First-principles data

Crystal & Symmetry & Case & Method & Remark & Result & lab value \\
\hline
Sr3HfTi2O9 & Cmmm & -1% biaxial strain in the (001) plane & PBEsol & doubtful & hole effective mass (harmonic mean over directions) 1.204 mₑ & - \\
TiMoS4 & P-6m2 & - & PBE+D3(BJ) & doubtful & electronic DOS in a window of about ±0.2 eV centered on the Fermi energy 0.204 states/eV per atom & - \\
BaFe2P2 & I4/mmm & at 2.5 GPa & PBE & - & calculated bandgap 0.00 eV & - \\
BaSrNiAsO6 & F-43m & - & MACE-MPA-0 (machine-learned potential) & - & cell volume per atom 12.5 Å³/atom & - \\
A-type Lu2O3 & P-3m1 & +1.5% biaxial strain in the (0001) plane, other dimensions held & PBEsol & - & calculated minimum direct band gap 3.624 eV & unstrained Lu2O3 (Ia-3): band gap = 5.5 eV (optical edge) \\
AlBNAs & R3m & - & PBE0@PBE & - & calculated minimum direct band gap 2.002 eV & - \\
NbRuCN & P3m1 & - & rSCAN & - & electronic DOS in a window of about ±0.2 eV centered on the Fermi energy 0.599 states/eV per atom; mean Fermi speed 2.997 10⁵ m/s & - \\
CaMnB4C4 & P4/m & - & MACE-MPA-0 (machine-learned potential) & - & lowest zone-center optical phonon frequency (negative if imaginary) -76.54 cm^-1 & - \\
PtNiSi2 & Pmn2_1 & - & PBE & - & electronic DOS in a window of about ±0.2 eV centered on the Fermi energy 0.265 states/eV per atom & - \\
HfZrAs2P2 & Pm & - & PET-MAD-S 1.6 (machine-learned potential) & without LO-TO splitting & top zone-centre optical mode 374 cm^-1 & - \\
HfGe2SiO8 & C2/m & - & PBE & doubtful: it includes the strain energy of another functional's geometry & heat of formation -2.25 eV atom⁻¹ & - \\
Rb4TiSe4 & P-43m & - & PET-OMAD-S (machine-learned potential) & - & bulk modulus 15 GPa & - \\